DFT results

When Bi2Ba2S5 [No. 12] is calculated with GGA-PBEsol, the calculated band-gap energy is 1.39 eV. We ran HSE on PtEuGe3 [No. 107] and found that its calculated band-gap energy is 0.00 eV. We ran HISS on the (110) ordered Mg0.5Cd0.5Te surface [No. 31] (11.9 Å thick film) and found that its calculated band-gap energy is 2.93 eV. We ran HSE on the (100) surface of MnCo5Ga2 [I4/mmm] (4.0 Å film) and found that its calculated band-gap energy is 0.00 eV. When LiI [No. 186] is calculated with HSE06@PBE, the calculated band-gap energy is 5.36 eV. Experiment gives LiI (P63mc) an optical gap of 6.12 eV (film, exciton spectrum). When the (010) surface of Sr3Al2Ge2 [Immm] (4.8 Å film) is calculated with GGA-PBEsol, the calculated band-gap energy is 0.00 eV. When the (100) AlPt2Mg surface [No. 139] (6.1 Å thick film) is calculated with vdW-DF-cx, the calculated band-gap energy is 0.00 eV. We ran HSE on MnFe2Pd3Ni3 [R32] and found that its calculated band-gap energy is 0.00 eV. When MoBrCl3 [C2/m] is calculated with HSE, the calculated band-gap energy is 0.97 eV. We ran HSE on the (100) SnGa2ZnSr surface [No. 44] (6.7 Å thick film) and found that its calculated band-gap energy is 0.00 eV. We ran HSE on Ba3As2Sb [No. 189] and found that its calculated band-gap energy is 0.80 eV. We ran HISS on the (100) Mo4W2Ta2Ti surface [No. 12] (6.4 Å thick film) and found that its calculated band-gap energy is 0.00 eV. When the (11-20) Al4Ni2IrRu surface [No. 166] (6.2 Å thick film) is calculated with HSE, the calculated band-gap energy is 0.00 eV. When MoTaGe2Si2 [No. 38] is calculated with GGA-PBEsol, the calculated band-gap energy is 0.00 eV. When the (110) surface of ZrRuCoGa [F-43m] (10.8 Å film) is calculated with HSE, the calculated band-gap energy is 0.00 eV. When the (100) Bi2Ti surface [No. 70] (8.6 Å thick film) is calculated with HSE, the calculated band-gap energy is 0.00 eV.